First-principles data

r2SCAN+rVV10 shifted to the HSE06 gap run on triclinic C24H26N4O14 [P-1] finished: long-wavelength limit of the optical refractive index n∞ = 1.74, electronic dielectric constant = 3.04, n at 589 nm = 1.79, birefringence in the long-wavelength limit = 0.333, birefringence (λ = 589 nm) = 0.388, constringence = 18
r2SCAN shifted to the HSE06 gap run on LuInO3 [Pnma] finished: long-wavelength limit of the optical refractive index n∞ = 2.01, electronic dielectric constant = 4.03, n at 589 nm = 2.04, birefringence in the long-wavelength limit = 0.032, birefringence (λ = 589 nm) = 0.033, constringence = 39
r2SCAN shifted to the HSE06 gap run on orthorhombic Tl5SbO5 [Cmc21] finished: long-wavelength limit of the optical refractive index n∞ = 2.51, electronic dielectric constant = 6.33, n at 589 nm = 2.80, birefringence in the long-wavelength limit = 0.043, birefringence (λ = 589 nm) = 0.068, direct-transition absorption onset at α = 1 × 10⁴ cm⁻¹ = 2.47 eV
r2SCAN shifted to the HSE06 gap run on K4OsO4 [C2/m] finished: long-wavelength limit of the optical refractive index n∞ = 1.85, electronic dielectric constant = 3.42, n at 589 nm = 1.92, birefringence in the long-wavelength limit = 0.203, birefringence (λ = 589 nm) = 0.234, direct-transition absorption onset at α = 1 × 10⁴ cm⁻¹ = 2.24 eV
r2SCAN+rVV10 shifted to the HSE06 gap run on orthorhombic Bi3AsS6 [Cmc21] finished: long-wavelength limit of the optical refractive index n∞ = 3.35, electronic dielectric constant = 11.2, n at 589 nm = 4.46, birefringence in the long-wavelength limit = 0.185, birefringence (λ = 589 nm) = 0.759, direct-transition absorption onset at α = 1 × 10⁴ cm⁻¹ = 2.08 eV
r2SCAN+rVV10 shifted to the HSE06 gap run on trigonal SnInScF6 [P3m1] finished: long-wavelength limit of the optical refractive index n∞ = 1.79, electronic dielectric constant = 3.20, n at 589 nm = 1.84, birefringence in the long-wavelength limit = 0.064, birefringence (λ = 589 nm) = 0.073, constringence = 20
r2SCAN shifted to the HSE06 gap run on monoclinic VZnO3F [P21/m] finished: long-wavelength limit of the optical refractive index n∞ = 2.19, electronic dielectric constant = 4.78, n at 589 nm = 2.28, birefringence in the long-wavelength limit = 0.222, birefringence (λ = 589 nm) = 0.244, constringence = 17
r2SCAN+rVV10 shifted to the HSE06 gap run on hexagonal Ba3As2P [P-62m] finished: long-wavelength limit of the optical refractive index n∞ = 2.73, electronic dielectric constant = 7.46, n at 589 nm = 3.00, birefringence in the long-wavelength limit = 0.446, birefringence (λ = 589 nm) = 0.543, direct-transition absorption onset at α = 1 × 10⁴ cm⁻¹ = 1.71 eV
r2SCAN+rVV10 shifted to the HSE06 gap run on triclinic C14H8Cl5O3PS [P-1] finished: long-wavelength limit of the optical refractive index n∞ = 1.77, electronic dielectric constant = 3.14, n at 589 nm = 1.81, birefringence in the long-wavelength limit = 0.289, birefringence (λ = 589 nm) = 0.320, constringence = 28
r2SCAN+rVV10 shifted to the HSE06 gap run on RbBr·H2O [Pmma] finished: long-wavelength limit of the optical refractive index n∞ = 1.52, electronic dielectric constant = 2.32, n at 589 nm = 1.54, birefringence in the long-wavelength limit = 0.044, birefringence (λ = 589 nm) = 0.046, constringence = 43
r2SCAN shifted to the HSE06 gap run on monoclinic AlLaBaO4 [P21/m] finished: long-wavelength limit of the optical refractive index n∞ = 1.84, electronic dielectric constant = 3.37, n at 589 nm = 1.86, birefringence in the long-wavelength limit = 0.051, birefringence (λ = 589 nm) = 0.052, constringence = 43
r2SCAN shifted to the HSE06 gap run on CsRbNaF3 [P21/m] finished: long-wavelength limit of the optical refractive index n∞ = 1.46, electronic dielectric constant = 2.14, n at 589 nm = 1.47, birefringence in the long-wavelength limit = 0.007, birefringence (λ = 589 nm) = 0.007, constringence = 82
r2SCAN shifted to the HSE06 gap run on cubic Cr2MnSe2S2 [F-43m] finished: long-wavelength limit of the optical refractive index n∞ = 2.87, electronic dielectric constant = 8.23, n at 589 nm = 3.50, direct-transition absorption onset at α = 1 × 10⁴ cm⁻¹ = 2.03 eV, theoretical absorption threshold measured from the band-gap energy = 0.54 eV, direct-transition absorption onset at α = 10 × 10⁴ cm⁻¹ = 2.33 eV
r2SCAN shifted to the HSE06 gap run on Dy2Ti2O5Se2 [I4/mmm] finished: long-wavelength limit of the optical refractive index n∞ = 2.52, electronic dielectric constant = 6.35, n at 589 nm = 2.81, birefringence in the long-wavelength limit = 0.120, birefringence (λ = 589 nm) = 0.331, direct-transition absorption onset at α = 1 × 10⁴ cm⁻¹ = 2.05 eV
r2SCAN shifted to the HSE06 gap run on Ag3GaS3 [P21/c] finished: long-wavelength limit of the optical refractive index n∞ = 2.65, electronic dielectric constant = 7.04, n at 589 nm = 2.91, birefringence in the long-wavelength limit = 0.157, birefringence (λ = 589 nm) = 0.245, direct-transition absorption onset at α = 1 × 10⁴ cm⁻¹ = 1.64 eV
r2SCAN shifted to the HSE06 gap run on monoclinic Bi2GeO5 [Cm] finished: long-wavelength limit of the optical refractive index n∞ = 2.10, electronic dielectric constant = 4.41, n at 589 nm = 2.17, birefringence in the long-wavelength limit = 0.167, birefringence (λ = 589 nm) = 0.184, constringence = 20
r2SCAN shifted to the HSE06 gap run on orthorhombic Ga2K2As2O7 [Imm2] finished: long-wavelength limit of the optical refractive index n∞ = 1.68, electronic dielectric constant = 2.81, n at 589 nm = 1.70, birefringence in the long-wavelength limit = 0.046, birefringence (λ = 589 nm) = 0.051, constringence = 34
r2SCAN shifted to the HSE06 gap run on triclinic UCa4K2Si4O16 [P-1] finished: long-wavelength limit of the optical refractive index n∞ = 1.66, electronic dielectric constant = 2.76, n at 589 nm = 1.68, birefringence in the long-wavelength limit = 0.056, birefringence (λ = 589 nm) = 0.056, constringence = 50
r2SCAN shifted to the HSE06 gap run on RbScSiO4 [P21/m] finished: long-wavelength limit of the optical refractive index n∞ = 1.69, electronic dielectric constant = 2.86, n at 589 nm = 1.71, birefringence in the long-wavelength limit = 0.058, birefringence (λ = 589 nm) = 0.060, constringence = 51
r2SCAN+rVV10 shifted to the HSE06 gap run on C6H3F3 [C2/c] finished: long-wavelength limit of the optical refractive index n∞ = 1.68, electronic dielectric constant = 2.83, n at 589 nm = 1.72, birefringence in the long-wavelength limit = 0.355, birefringence (λ = 589 nm) = 0.391, constringence = 26
r2SCAN shifted to the HSE06 gap + spin-orbit coupling run on monoclinic UCsO3Br [P21/m] finished: long-wavelength limit of the optical refractive index n∞ = 1.88, electronic dielectric constant = 3.52, n at 589 nm = 1.94, birefringence in the long-wavelength limit = 0.069, birefringence (λ = 589 nm) = 0.130, constringence = 15
r2SCAN+rVV10 shifted to the HSE06 gap run on RbNaNbCl6 [P-31c] finished: long-wavelength limit of the optical refractive index n∞ = 1.73, electronic dielectric constant = 2.98, n at 589 nm = 1.69, birefringence in the long-wavelength limit = 0.033, birefringence (λ = 589 nm) = 0.084, direct-transition absorption onset at α = 1 × 10⁴ cm⁻¹ = 1.73 eV
r2SCAN+U shifted to the HSE06 gap run on rhombohedral MnCdLi2F6 [R3] finished: long-wavelength limit of the optical refractive index n∞ = 1.50, electronic dielectric constant = 2.25, n at 589 nm = 1.51, birefringence in the long-wavelength limit = 0.011, birefringence (λ = 589 nm) = 0.012, constringence = 70
r2SCAN shifted to the HSE06 gap run on fluorite ThO2 finished: long-wavelength limit of the optical refractive index n∞ = 2.04, electronic dielectric constant = 4.17, n at 589 nm = 2.07, constringence = 50, direct-transition absorption onset at α = 1 × 10⁴ cm⁻¹ = 6.35 eV, theoretical absorption threshold measured from the band-gap energy = 0.23 eV [observed: refractive index 2.1113 (at 589 nm), electronic permittivity 4.7 (295 K, infrared ellipsometry)]
r2SCAN shifted to the HSE06 gap run on orthorhombic MgCa2O3 [Immm] finished: long-wavelength limit of the optical refractive index n∞ = 1.81, electronic dielectric constant = 3.28, n at 589 nm = 1.84, birefringence in the long-wavelength limit = 0.004, birefringence (λ = 589 nm) = 0.004, constringence = 44
r2SCAN shifted to the HSE06 gap run on rhombohedral CaSeF6 [R-3] finished: long-wavelength limit of the optical refractive index n∞ = 1.61, electronic dielectric constant = 2.60, n at 589 nm = 1.64, birefringence in the long-wavelength limit = 0.008, birefringence (λ = 589 nm) = 0.008, constringence = 33
r2SCAN+rVV10 shifted to the HSE06 gap run on triclinic C18H26CuN4O8S2 [P-1] finished: long-wavelength limit of the optical refractive index n∞ = 1.71, electronic dielectric constant = 2.93, n at 589 nm = 1.75, birefringence in the long-wavelength limit = 0.262, birefringence (λ = 589 nm) = 0.301, constringence = 23
r2SCAN shifted to the HSE06 gap run on Cs2NaGa3F12 [R-3m] finished: long-wavelength limit of the optical refractive index n∞ = 1.44, electronic dielectric constant = 2.08, n at 589 nm = 1.45, birefringence in the long-wavelength limit = 0.008, birefringence (λ = 589 nm) = 0.008, constringence = 96
r2SCAN+rVV10 shifted to the HSE06 gap run on orthorhombic InAuS2 [Pccm] finished: long-wavelength limit of the optical refractive index n∞ = 2.57, electronic dielectric constant = 6.60, n at 589 nm = 2.76, birefringence in the long-wavelength limit = 0.276, birefringence (λ = 589 nm) = 0.310, direct-transition absorption onset at α = 1 × 10⁴ cm⁻¹ = 2.69 eV
r2SCAN+rVV10 shifted to the HSE06 gap run on hexagonal W3Te4Se2 [P-6m2] finished: long-wavelength limit of the optical refractive index n∞ = 3.65, electronic dielectric constant = 13.3, n at 589 nm = 4.33, birefringence in the long-wavelength limit = 0.805, birefringence (λ = 589 nm) = 1.168, direct-transition absorption onset at α = 1 × 10⁴ cm⁻¹ = 1.47 eV
r2SCAN+rVV10 shifted to the HSE06 gap run on orthorhombic Bi2GaRbCs2 [Ibam] finished: long-wavelength limit of the optical refractive index n∞ = 3.05, electronic dielectric constant = 9.30, n at 589 nm = 3.33, birefringence in the long-wavelength limit = 0.256, birefringence (λ = 589 nm) = 0.500, direct-transition absorption onset at α = 1 × 10⁴ cm⁻¹ = 0.87 eV
r2SCAN+rVV10 shifted to the HSE06 gap run on triclinic C20H13N3S [P-1] finished: long-wavelength limit of the optical refractive index n∞ = 1.95, electronic dielectric constant = 3.82, n at 589 nm = 2.08, birefringence in the long-wavelength limit = 0.612, birefringence (λ = 589 nm) = 0.795, constringence = 8.4